According to HSE06@PBE, Cd8S5Se3 in Pm has a calculated lowest direct band-gap energy E_dir of 1.778 eV.

At the MACE-MPA-0 (machine-learned potential) level, Sn5Cu6 in C2/c, monoclinic (-1.5% biaxial strain parallel to (001)) shows a ΔE vs. the undeformed cell of 3.096 meV per atom and an average in-plane stress (tensile positive) of -1.854 GPa.

According to PET-OMAD-S (machine-learned potential), Ag2Zr in I4/mmm, tetragonal has a ΔHf of -0.1 eV/atom.

At the PBEsol level, Fe3Co in P4/mmm, tetragonal (+1.5% biaxial strain parallel to (001)) shows an electronic DOS in a window of about ±0.2 eV centered on the Fermi energy of 0.625 states/eV per atom, a mean Fermi speed of 3.294 10⁵ m/s, a spin polarization ratio near the Fermi energy of -6.67 %, a maximum atom-resolved spin moment of 2.552 μB and an average in-plane stress (tensile positive) of 3.913 GPa.

At the PBE level, ZrCS in C2/m, monoclinic (+2% biaxial strain parallel to (001)) shows a unit cell dimension a of 8.184 Å, a cell parameter along the b axis of 3.651 Å, a c lattice constant of 6.671 Å, a crystallographic density Dx of 4.814 g/cm³, a mean nearest-neighbour (NN) spacing of 1.926 Å and a min. Zr–1NN distance of 2.310 Å.

At the r2SCAN level, ordered W0.5Mo0.5Se2 in P2_1/m, monoclinic (remark: doubtful: it includes the strain energy of another functional's geometry) shows a ΔHf of -0.6 eV/atom.

At the PBE0@PBE level, HgInAsS3 in Cc, monoclinic (with the lattice vectors of AgHgAsS3) (remark: doubtful: the step to a band edge, which was taken from another method's bands, may not hold here) shows a calculated lowest direct band-gap energy E_dir of 1.130 eV.

According to PBEsol, Hf3CN2 in P2_1/m, monoclinic (+1% biaxial strain parallel to (001)) has an electronic DOS in a window of about ±0.4 eV centered on the Fermi energy of 0.253 states/eV per atom, a ΔE vs. the undeformed cell of 3.807 meV per atom and an average in-plane stress (tensile positive) of 5.364 GPa.

According to r2SCAN, MoW2HfN4 in P-3m1, trigonal has a mean atomic volume of 10 A^3/atom.

At the PBEsol level, SnCsI2Br in Imma, orthorhombic (atomic ordering with C2/m symmetry) shows a ΔHf of -1.2 eV/atom.

At the PBEsol level, In7P5As2 in Imm2, orthorhombic (Imm2 ordered phase, 48% dissimilar pairs) shows a ΔHf of -0.2 eV/atom.

At the LDA level, FeNaCs2F6 in Fm-3m, cubic shows a maximum atom-resolved spin moment of 3.890 μB.

Experimentally, unstrained FeAl (Pm-3m) has a volume of 12.32 Å³/atom (diffraction). At the PBE level, FeAl in Pm-3m (+1.2% biaxial strain in the (001) plane) shows a mean atomic volume of 12 A^3/atom.

At the MACE-MPA-0 (machine-learned potential) level, V2HfCo2 in I4/mmm, tetragonal shows a bulk modulus of 142 GPa.

At the r2SCAN level, Ir2Cu3Al3 in P-6m2 shows an electronic DOS in a window of about ±0.2 eV centered on the Fermi energy of 0.389 states/eV per atom.

At the PBE level, BaSrTi2O6 in Fm-3m (-0.5% uniaxial strain along [110]) shows an electron band mass of 0.59 mₑ.

Experiment gives unstrained Mg0.25Zn0.75Te (alloy, F-43m) a band gap of 2.4 eV (UV-vis-NIR transmittance). At the GLLB-SC level, ordered Mg0.25Zn0.75Te in I-42m, tetragonal (+1.6% uniaxial strain parallel to [110]) shows a calculated lowest direct band-gap energy E_dir of 2.345 eV.

According to PBEsol, In4Cu7Au in P-3m1, trigonal has a mean atomic volume of 15 A^3/atom.

According to LAK, NbTiCaBaO6 in P4mm, tetragonal (at 10 GPa) has a calculated bandgap energy of 0.0 eV.

At the r2SCAN level, Nb3Mo3C4 in P4mm (-1.6% biaxial strain in the (001) plane) shows a unit cell dimension a of 3.083 Å, a c lattice constant of 12.66 Å, a crystallographic density Dx of 8.480 g/cm³, a mean nearest-neighbour (NN) spacing of 2.123 Å, a min. Nb–1NN distance of 2.135 Å and a maximum first-shell Nb–neighbour separation r_max of 2.180 Å.

According to RPBE, WC-type MoC (at 6 GPa) (remark: without LO-TO splitting) has a highest phonon wavenumber at q = 0 (without LO–TO splitting) of 608 1/cm.

When GeS (Pnma) is measured, the volume is 20.48 Å³/atom (diffraction). At the AM05 level, GeS in P-6m2, hexagonal shows a mean atomic volume of 20 A^3/atom.

Experiment gives BaO2 (I4/mmm) a = 3.806, c = 6.841 Å (C11) and a density of 5.43 g/cm³ (tetragonal). According to PBE, tetragonal BaO2 in I4/mmm has a unit cell dimension a of 3.835 Å, a c lattice constant of 6.918 Å, a crystallographic density Dx of 5.527 g/cm³, a mean nearest-neighbour (NN) spacing of 1.903 Å, a min. O–1NN distance of 1.499 Å and a maximum first-shell O–neighbour separation r_max of 1.499 Å.

At the r2SCAN level, CuCo7Nb4 in P2/m, monoclinic shows an electronic DOS in a window of about ±0.4 eV centered on the Fermi energy of 1.418 states/eV per atom.